DFT results

InNbO$_4$ [P2/c], substitutional selenium impurity at the indium site (Se$_\text{In}$), 1 in 4 / DFT-HSE06 / computed maximum bandgap in the neighbourhood of the Fermi energy 1.888 eV / computed ε(lowest unoccupied) − ε(highest occupied) 1.883 eV / cell spin magnetic moment 1 μB
Mn$_2$Sn$_3$O$_8$ [C2/m], substitutional nitrogen impurity at the oxygen site (N$_\text{O}$) (next to 3 Sn), 1 in 16 / HISS (remark: doubtful) / computed maximum bandgap in the neighbourhood of the Fermi energy 1.467 eV
Li$_2$BaMnV$_2$O$_8$ [P$\bar{3}$] / DFT-HSE06 / computed maximum bandgap in the neighbourhood of the Fermi energy 3.382 eV / computed ε(lowest unoccupied) − ε(highest occupied) 3.382 eV / largest atomic spin magnetic moment 4.381 μB
ZnGeO$_3$ ilmenite / MS-PBEl / computed maximum bandgap in the neighbourhood of the Fermi energy 2.741 eV / computed ε(lowest unoccupied) − ε(highest occupied) 2.741 eV
AsTeS2 [P1] / r²SCAN+D3(BJ) / computed maximum bandgap in the neighbourhood of the Fermi energy 1.167 eV / computed ε(lowest unoccupied) − ε(highest occupied) 1.167 eV
Cu$_2$SiS$_3$ [Cmc2$_1$], substitutional cadmium impurity at the copper site (Cd$_\text{Cu}$), 1 in 12 / DFT-HSE06 / computed maximum bandgap in the neighbourhood of the Fermi energy 0.994 eV / computed ε(lowest unoccupied) − ε(highest occupied) 0.943 eV / cell spin magnetic moment 1 μB / largest atomic spin magnetic moment 0.206 μB; vs measured: undoped Cu2SiS3 (phase not stated): band gap = 2.56 eV
Cu2ZnSnS4 [I-42m] / DFT-HSE06 / computed maximum bandgap in the neighbourhood of the Fermi energy 1.261 eV / computed ε(lowest unoccupied) − ε(highest occupied) 1.261 eV
RbBC$_4$N$_4$ [I4$_1$/a], substitutional indium impurity at the boron site (In$_\text{B}$), 1 in 4 / DD-r²SCANH / computed maximum bandgap in the neighbourhood of the Fermi energy 10.54 eV / computed ε(lowest unoccupied) − ε(highest occupied) 10.54 eV
wolframite-type NiMoO$_4$, substitutional iridium impurity at the nickel site (Ir$_\text{Ni}$), 1 in 4 / DFT-HSE06 (remark: not the ground state) / computed maximum bandgap in the neighbourhood of the Fermi energy 0.791 eV / computed ε(lowest unoccupied) − ε(highest occupied) 0.000 eV / cell spin magnetic moment 5 μB / largest atomic spin magnetic moment 1.722 μB; vs measured: undoped NiMoO4 (P2/c): band gap = 1.7 eV (polycrystal, 295 K, optical reflectance edge)
ordered ZnS$_{0.5}$Se$_{0.25}$Te$_{0.25}$ [I$\bar{4}$], substitutional arsenic impurity at the selenium site (As$_\text{Se}$), 1 in 5 / DFT (LDA) (remark: doubtful: the moment doesn't fit the electron count, so bands are partly filled on this k-mesh) / computed maximum bandgap in the neighbourhood of the Fermi energy 0.929 eV / computed ε(lowest unoccupied) − ε(highest occupied) 0.000 eV
K$_2$P$_3$ [Fddd] / DFT-HSE06 / computed maximum bandgap in the neighbourhood of the Fermi energy 1.656 eV / computed ε(lowest unoccupied) − ε(highest occupied) 1.656 eV
ordered GaSe$_{0.375}$S$_{0.625}$ [P3m1], neutral sulfur vacancy (V$_\text{S}$) (site 2 of 5), 48-atom cell / HSE06+D3 / computed maximum bandgap in the neighbourhood of the Fermi energy 1.149 eV / computed ε(lowest unoccupied) − ε(highest occupied) 1.149 eV
Ca$_2$SnO$_4$ [Pbam], substitutional selenium impurity at the tin site (Se$_\text{Sn}$), 1 in 4 / AK13 / computed maximum bandgap in the neighbourhood of the Fermi energy 3.470 eV / computed ε(lowest unoccupied) − ε(highest occupied) 3.470 eV; vs measured: undoped Ca2SnO4 (Pbam): band gap = 5.05 eV
AgAlSe2O8 [C2/m] / DFT-HSE06 / computed maximum bandgap in the neighbourhood of the Fermi energy 3.764 eV / computed ε(lowest unoccupied) − ε(highest occupied) 3.764 eV
monoclinic La$_2$SiO$_5$, substitutional strontium impurity at the lanthanum site (Sr$_\text{La}$) (7-fold site), 1 in 8 / r²SCAN0 / computed maximum bandgap in the neighbourhood of the Fermi energy 3.942 eV / cell spin magnetic moment 1 μB / largest atomic spin magnetic moment 0.714 μB; vs measured: La2SiO5 (P21/c): optical gap = 4.94 eV (undoped, indirect Tauc plot, diffuse reflectance)
Cd2Si2P3As [C2] / B1WC / computed maximum bandgap in the neighbourhood of the Fermi energy 1.996 eV / computed ε(lowest unoccupied) − ε(highest occupied) 1.996 eV
ullmannite-type IrSbSe [P213], Bi substituting for Sb, 1 in 8 / DFT (LDA) / computed maximum bandgap in the neighbourhood of the Fermi energy 0.925 eV / computed ε(lowest unoccupied) − ε(highest occupied) 0.925 eV
akimotoite (MgSiO$_3$), substitutional rhenium impurity at the silicon site (Re$_\text{Si}$), 1 in 8 / optB86b-vdW (remark: doubtful) / computed maximum bandgap in the neighbourhood of the Fermi energy 2.268 eV; vs measured: undoped MgSiO3 (enstatite, Pbca): band gap = 8.8 eV (300 K, normal-incidence specular reflectance)
BaMg2S3 [Immm], Se substituting for S (6-fold site), 1 in 27 / MN15 / computed maximum bandgap in the neighbourhood of the Fermi energy 4.154 eV / computed ε(lowest unoccupied) − ε(highest occupied) 4.154 eV
Ag$_3$Cu$_3$P$_2$S$_8$ [P1], substitutional gold impurity at the silver site (Au$_\text{Ag}$) (site 3 of 3), 1 in 6 / PBE0 / computed maximum bandgap in the neighbourhood of the Fermi energy 3.007 eV / computed ε(lowest unoccupied) − ε(highest occupied) 3.007 eV; vs measured: undoped Ag1.5Cu1.5PS4 (alloy, Pmn21): band gap = 2.37 eV (diffuse reflectance)
ordered Si$_{0.5}$Sn$_{0.5}$ [F$\bar{4}$3m], substitutional gallium impurity at the tin site (Ga$_\text{Sn}$), 1 in 16 / DFT-HSE06 / computed maximum bandgap in the neighbourhood of the Fermi energy 1.042 eV / computed ε(lowest unoccupied) − ε(highest occupied) 0.000 eV
MgTe [F$\bar{4}$3m] / HISS / computed maximum bandgap in the neighbourhood of the Fermi energy 3.680 eV / computed ε(lowest unoccupied) − ε(highest occupied) 3.680 eV; vs measured: band gap = 3.6 eV
In5AlP5As [Cm], Se substituting for P (site 1 of 5), 1 in 15 / DFT-HSE06 / computed maximum bandgap in the neighbourhood of the Fermi energy 1.290 eV / computed ε(lowest unoccupied) − ε(highest occupied) 0.000 eV
RbH2SeI [Pmma], Cl substituting for I, 12.5% Cl / mBJ / computed maximum bandgap in the neighbourhood of the Fermi energy 5.078 eV / computed ε(lowest unoccupied) − ε(highest occupied) 5.078 eV